When cubic TaNiSi (tantalum nickel silicide) [F-43m, cubic] (ε_biax = -1% in the (001) plane) is calculated with HISS, the volume is 14.5 Å³ per atom.

When monoclinic BiSb3In4O12 [Pm, monoclinic] is calculated with HSE12, the volume is 13.4 Å³ per atom.

We ran r2SCAN+rVV10 on MoNiAl [Imma] and found that its volume is 12.9 Å³ per atom.

We ran DFT (PBEsol) on tetragonal MoFe2GaN (molybdenum iron gallium nitride) [P4/mmm, tetragonal] and found that its volume is 11.5 Å³ per atom.

When tetragonal Cd2Zn3S5 (cadmium zinc sulfide) [I-4m2, tetragonal] is calculated with DFT (PBEsol), the volume is 21.3 Å³ per atom.

When monoclinic LiCdAlTe3 (lithium cadmium aluminum telluride) [Cm, monoclinic] is calculated with WC, the volume is 31.0 Å³ per atom.

We ran DFT (PBEsol) on orthorhombic In-Sn compound In5Sn [Cmmm, orthorhombic] and found that its volume is 25.7 Å³ per atom.

We ran r2SCAN meta-GGA on orthorhombic CsAuCdSe2 (cesium gold cadmium selenide) [Cmme, orthorhombic] (ε_biax = +0.75% in the (001) plane) and found that its volume is 31.7 Å³ per atom.

When tetragonal Al3P2N [I-4m2, tetragonal] is calculated with DFT-LDA, the volume is 16.1 Å³ per atom.

When GaAlNAs [Cc] is calculated with HSE06 hybrid DFT, the volume is 15.8 Å³ per atom.

We ran HSE06 hybrid DFT on monoclinic NaLi3Be2S4 (sodium lithium beryllium sulfide) [Cm, monoclinic] (P = 2 GPa) and found that its volume is 15.0 Å³ per atom.

We ran HISS+SOC on TiTaPd2Si2 [Amm2] and found that its volume is 14.9 Å³ per atom.

When cubic Zr-Nb-Mo-Cu compound ZrNbMoCu [F-43m, cubic] is calculated with HSE06 hybrid DFT, the volume is 16.9 Å³ per atom.

We ran r2SCAN+rVV10 on tetragonal SrRhCoAs2 (strontium rhodium cobalt arsenide) [I-4m2, tetragonal] and found that its volume is 18.7 Å³ per atom.

When tetragonal SrMgO2 (strontium magnesium oxide) [P4/nmm, tetragonal] is calculated with DFT-LDA, the volume is 13.2 Å³ per atom.

When c-boron phosphide (-2% [110] uniaxial strain) is calculated with r2SCAN meta-GGA, the volume is 11.5 Å³ per atom. When unstrained BP (F-43m) is measured, the volume is 11.77 Å³/atom (diffraction).

When orthorhombic CdZn2Se3 (cadmium zinc selenide) [Imm2, orthorhombic] is calculated with PET-OMAD-S (machine-learned potential), the volume is 24.1 Å³ per atom.

When Al2InGa2As5 [Cm] (-2.4% biaxial strain in the (010) plane) is calculated with PET-OMAD-S+D3(BJ) (machine-learned potential), the volume is 22.4 Å³ per atom.

We ran PBE0-1/3 on orthorhombic Cd3ZnTe4 (cadmium zinc telluride) [Amm2, orthorhombic] (-3% [100] uniaxial strain) and found that its volume is 33.0 Å³ per atom.

When orthorhombic TaRuSi (tantalum ruthenium silicide) [Cmcm, orthorhombic] is calculated with DFT (PBEsol), the volume is 14.6 Å³ per atom.

We ran r2SCAN meta-GGA on monoclinic Ti2Zr4B3C [C2, monoclinic] and found that its volume is 15.4 Å³ per atom.

We ran HSE06 hybrid DFT on rhombohedral InScAl3N5 (indium scandium aluminum nitride) [R3m, rhombohedral] (-2.4% [0001] uniaxial strain) and found that its volume is 12.0 Å³ per atom.

When Cs2NaZnF6 [Fm-3m] (at 4 GPa) is calculated with HSE06 hybrid DFT, the volume is 15.6 Å³ per atom.

When tetragonal Ru-Co-Ni-Al compound RuCoNiAl3 [P4mm, tetragonal] (ε_biax = +2% in the (001) plane) is calculated with r2SCAN meta-GGA, the volume is 12.5 Å³ per atom.